## orthorhombic PtSi in Pnma, -1% biaxial strain in the (001) plane
SevenNet-0 (machine-learned potential) results
volume per atom: 15 Å3/atom
expt.: unstrained PtSi (Pnma): volume = 14.79 Å³/atom (diffraction)

## monoclinic GeMg2N4Sn in Pc
GLLB-SC results
directionally averaged hole effective mass (harmonic mean): 0.694 mₑ